First-principles data

Ba2Cu2PAs (P-6m2) / rSCAN / ΔHf: -0.86 eV per atom
Cs6TaNbSe8 (P-43m) / DFT-HSE06 / computed E_gap: 2.94 eV
AgSrTeF (P4/nmm, #129) / SOGGA / ΔHf: -1.92 eV per atom
Ni₂Co₂Ti₃ZrGe₄ (Pm, #6), under 3 GPa pressure / r2SCAN+rVV10 / density of states within about 0.4 eV of the Fermi energy: 0.672 states/eV per atom
CuPt4Ni3 (I4/mmm) / AM05 / density of states within about 0.2 eV of the Fermi energy: 1.387 states/eV per atom / spin polarization P close to the Fermi level: -33.34 % / largest local spin magnetic moment μ_spin: 0.731 Bohr magnetons
FeCrSe₂F₂ (Pm, #6) / rev-vdW-DF2 / net magnetic moment μ: 0.96 μ_B/atom
IrTe6Cl3 (R-3c) / r2SCAN+rVV10 / volume per atom: 29.2 A^3/atom
Cu₂WTi₃ (P4/mmm, #123) / BLYP / volume per atom: 15.7 A^3/atom
PbMnSb₂O₈ (Cmmm, #65) / DFT-PBEsol / volume per atom: 12.6 A^3/atom
Cs2Sr2PAs (P4mm), -0.75% biaxial strain in the (001) plane / PBE0 / computed Eg^dir: 2.592 eV
Ba4Hf3O10 (I4/mmm), -3% uniaxial strain along [001], other dimensions held / DFT-PBEsol / computed Eg^dir: 3.482 eV
UCoGa5 (P4/mmm) / DFT-HSE06 / largest local spin magnetic moment μ_spin: 2.380 Bohr magnetons
Ni₄PtCoMn₄ (P4/m, #83), +1% biaxial strain parallel to (001) / DFT-PBEsol (remark: not the ground state) / ε⊥ (normal to the (001) plane): -1.022 %
PbLi₂F₆ (R3, #146) / DFT-PBEsol (remark: without LO-TO splitting) / highest-frequency Γ mode without LO–TO splitting: 502 cm-1
LiTiIrSi (F-43m) / DFT-PBEsol (remark: without LO-TO splitting) / highest-frequency Γ mode without LO–TO splitting: 464 cm-1
CdSeO₄ (Cmcm, #63) / evGW@r2SCAN / computed Eg^dir: 5.641 eV
δ′-NbN (P6₃/mmc, #194), +1.5% uniaxial strain parallel to [112̄0] / PBEsol+DMFT / long-time d-shell moment in the paramagnet (maximum over sites): 0.045 Bohr magnetons / largest instantaneous d-shell moment m_inst: 1.566 Bohr magnetons / m*/m_band: 1.077
AgCaAsS₄ (C2, #5) / DFT-HSE06 / ΔHf: -0.69 eV per atom
Co₁₂Mo₂WTa (P6̄m2, #187), -1% biaxial strain parallel to (0001) / DFT-r2SCAN / ε⊥ (normal to the (0001) plane): 0.747 %
B₄P₃Bi (Amm2, #38) / DFT-r2SCAN / ΔHf: 0.02 eV per atom
MgTiCdGa (Pmmm), -1.5% biaxial strain in the (010) plane, other dimensions held / DFT-HSE06 / density of states within about 0.2 eV of the Fermi energy: 0.300 states/eV per atom / mean Fermi velocity ⟨vF⟩: 6.416 10⁵ m/s
C₁₀H₄N₂S₂ (P1̄, #2), under 2 GPa pressure / r2SCAN+D3(BJ) / me*: 1.74 m_e
Sn₆V₂Nb (C222, #21) / SOGGA / net magnetic moment μ: 0.18 μ_B/atom
cubic NbKO₃ / vdW-DF-C09 / volume per atom: 12.7 A^3/atom; vs expt.: NbKO3 (P4mm): volume = 12.98 Å³/atom (diffraction)
ordered Hf₀.₇₅Zr₀.₂₅O₂ (Cc, #9) / B3LYP (remark: doubtful: it includes the strain energy of another functional's geometry) / energy relative to the ordered Pm structure: -0.148 meV atom⁻¹
Pd₄Pt₂Cu₂Co (Imm2, #44) / DFT-PBEsol / density of states within about 0.2 eV of the Fermi energy: 1.149 states/eV per atom / spin polarization P close to the Fermi level: -49.40 % / largest local spin magnetic moment μ_spin: 2.015 Bohr magnetons
HfTi2S6 (C2/m) / DFT-r2SCAN / volume per atom: 20.9 A^3/atom
ordered AlAs₀.₃₇₅Sb₀.₆₂₅ (R3m, #160), under 2 GPa pressure / DFT-r2SCAN / harmonic average of the effective mass of holes over crystal directions: 0.297 m_e
Sn₃Cu₂Ag₂Pd₅ (Imm2, #44), -1.2% uniaxial strain parallel to [001] / DFT-r2SCAN / volume per atom: 16.3 A^3/atom
VInCaF₆ (P312, #149) / optPBE-vdW / largest local spin magnetic moment μ_spin: 1.855 Bohr magnetons
Ti₂HfN (Cmmm, #65) / SevenNet-l3i5 (machine-learned potential) / incompressibility: 114 GPa
Pt₃Pd₃Cr₂ (Fmmm, #69), ferromagnetic (010) planes stacked antiferromagnetically / DFT-PBEsol / density of states within about 0.4 eV of the Fermi energy: 1.323 states/eV per atom / largest local spin magnetic moment μ_spin: 2.785 Bohr magnetons